Simulation summary

Q: What does r²SCAN give for Dy2Nb3Si4 (Pnma)?
A: The volume is 18.0 Å³ per atom.

Q: What does HSE give for rosiaite-type strontium metaantimonate?
A: The volume is 14.5 Å³ per atom.
In the lab, it shows a volume of 14.35 Å³/atom (294 K, diffraction).